Computed values

With DFT-LDA, we obtain for the Ni-Hg-Sn compound Ni4Hg3Sn3 (space group No. 10) a volume per atom of 16.9 Å³/atom.

With DFT (PBE), we obtain for the Mg-Zn compound MgZn (space group No. 51) a volume per atom of 18.0 Å³/atom.

With DFT (PBEsol), we obtain for the lithium nickel aluminum oxide Li2NiAlO4 (space group No. 12) a volume per atom of 8.2 Å³/atom.

Calculations on the indium copper oxide InCuO (space group No. 95) (at p = 1.5 GPa) with r2SCAN meta-GGA yield a volume per atom of 17.6 Å³/atom.

With optB88-vdW, we obtain for Ge2 In1 Sc1 Te5 (space group No. 156) (at p = 4 GPa) a volume per atom of 27.8 Å³/atom.

Calculations on chalcopyrite CdSiAs2 (space group I-42d) with optB88-vdW yield a volume per atom of 25.1 Å³/atom.

Calculations on the magnesium zinc selenide MgZnSe2 (space group No. 156) (ordered P3m1 structure with 38% unlike-atom pairs) with MACE-MPA-0+D3(BJ) (machine-learned potential) yield a volume per atom of 24.5 Å³/atom.

With MACE-MPA-0+D3(BJ) (machine-learned potential), we obtain for Cd3 Se2 Te1 (space group No. 156) a volume per atom of 31.0 Å³/atom.

Experimentally, GaN (P63mc) has a volume of 11.52 Å³/atom (diffraction). Calculations on beta-gallium nitride with r2SCAN meta-GGA yield a volume per atom of 11.4 Å³/atom.

In experiments on GaBO3 (R-3c), the volume is 8.53 Å³/atom (100 K, diffraction). With SevenNet-l3i5 (machine-learned potential), we obtain for calcite-type gallium borate a volume per atom of 8.9 Å³/atom.

Calculations on the Ag-Cu-Ni-Al compound Ag3Cu2NiAl2 (space group No. 38) with DFT (PBEsol) yield a volume per atom of 14.0 Å³/atom.

With DFT (PBE), we obtain for the yttrium indium nitride YIn3N4 (space group No. 65) a volume per atom of 13.5 Å³/atom.

Calculations on Ta5As6 (space group P63/mcm) with DFT (PBEsol) yield a volume per atom of 18.1 Å³/atom.

With DFT (PBEsol), we obtain for C5 Si4 Sn1 (space group No. 156) (-2% [0001] uniaxial strain) a volume per atom of 11.2 Å³/atom.

Calculations on the Ta-W-Mo compound TaWMo (space group No. 42) (-1.5% biaxial strain parallel to (001)) with MACE-MPA-0 (machine-learned potential) yield a volume per atom of 16.4 Å³/atom.

With PET-OMat-S (machine-learned potential), we obtain for the thallium aluminum titanium sulfide TlAlTi2S6 (space group No. 25) (remark: doubtful: it relaxed to a cell whose proportions differ from the given one's by over 8%) a volume per atom of 27.2 Å³/atom.